Computed values

| formula | symmetry | system | functional | remark | calculated minimum direct band gap [eV] | measured |
|---|---|---|---|---|---|---|
| molybdenum(IV) sulfide (MoS2) | - | free-standing 2D crystal, -1.2% biaxial strain in its plane | HSE06@PBE | - | 2.323 | - |
| SnGeO4 | P-42_1m, no. 113 | - | GGA-PBE | - | 0.663 | - |
| SnWO5 | Pmc2_1, no. 26 | +2% uniaxial strain along [001], other dimensions held | HSE06@PBE | - | 3.655 | - |
| HfZrS4 | - | free-standing 2D crystal, on the lattice of HfTiS4 | GGA-PBE | - | 0.800 | - |
| GeSiN2O | Cm | - | GLLB-SC | - | 6.111 | - |
| K5NaSe3 | P-62m, no. 189 | - | HSE06@PBE | - | 2.010 | - |
| InGaAl2O6 | Cm, no. 8 | - | HSE06@PBE | - | 4.628 | - |
| LaYAl2O6 | P4/mmm, no. 123 | +1.6% uniaxial strain along [001] | PBE0@PBE | - | 5.545 | - |
| Sr2ZrPbO6 | Fm-3m, no. 225 | - | HSEsol | - | 4.213 | - |
| InAl2N3 | Cm, no. 8 | +1.2% biaxial strain in the (010) plane | GGA-PBE | - | 1.573 | - |
| Li2BiNbO6 | Amm2, no. 38 | - | GGA-PBE | - | 0.423 | - |
| Zn2SSe | P-4m2, no. 115 | +1.5% biaxial strain in the (001) plane | HSE06@PBE | - | 2.448 | - |
| Ba2PbSnF8 | P4mm, no. 99 | - | HSE06@PBE | - | 4.301 | - |
| trigonal cesium antimony chloride | P-3m1, no. 164 | - | PBE+D4 | - | 2.377 | Cs3Sb2Cl9 (orthorhombic beta phase, Pnma): optical gap = 2.98 eV (UV-vis diffuse reflectance) |
| SrPbZr2O6 | Pmm2, no. 25 | +0.8% biaxial strain in the (010) plane | HSE | - | 4.887 | - |
| Ga4Se3S | P3m1 | +1.8% shear strain between [11-20] and [0001] | HSE06@PBE | - | 1.636 | - |
| GaB5N4P2 | Cm | - | PBE+D3(BJ) | - | 1.399 | - |
| MgPb2SSe2 | P-3m1, no. 164 | - | r2SCANh | - | 1.436 | - |
| GeSi3O8 | C2, no. 5 | +1.6% uniaxial strain along [010] | HSE06@PBE | - | 6.810 | - |
| HgZnSe2 | P3m1, no. 156 | +0.8% biaxial strain in the (10-10) plane | AM05 | doubtful: the gap is so narrow that the bands may be crossed or inverted | 0.039 | - |
| HS | P41212 | - | r2SCAN+rVV10 | - | 3.986 | - |
| aluminium selenide (Al2Se3) | P6_1, no. 169 | - | r²SCAN | - | 2.977 | Al2Se3 (wurtzite, P63mc): band gap = 3.1 eV (298 K) |
| ScTlS2 | P6_3/mmc, no. 194 | - | HSE | - | 2.711 | - |
| MgGeTi2O6 | R3 | - | GGA-PBE | - | 2.063 | - |
| ZrSi4C5 | R3m, no. 160 | on the lattice of GeSi4C5 | GGA-PBE | - | 0.701 | - |
| Ge3Sn2SiN8 | Pm, no. 6 | +3% uniaxial strain along [100] | PBEsol+D3(BJ) | - | 1.353 | - |
| GeSi2O6 | C222, no. 21 | +1% uniaxial strain along [001] | GGA-PBEsol | - | 4.609 | - |
| GaAlN2 | P3m1, no. 156 | - | GGA-PBEsol | - | 2.740 | - |
| strontium titanium oxide (SrTiO3) | P4mm, no. 99 | - | PBE0 | - | 4.398 | SrTiO3 (cubic perovskite, Pm-3m): smallest direct gap = 3.75 eV |
| Mo2SSe3 | Pmn2_1, no. 31 | -1.6% biaxial strain in the (001) plane | optB88-vdW | - | 1.186 | - |
| AgCuCl2 | P3m1, no. 156 | - | DFT-LDA | - | 0.179 | - |
| Li8ZrO6 | R-3, no. 148 | +1.8% shear strain between [11-20] and [1-100] | GGA-PBEsol | - | 5.181 | - |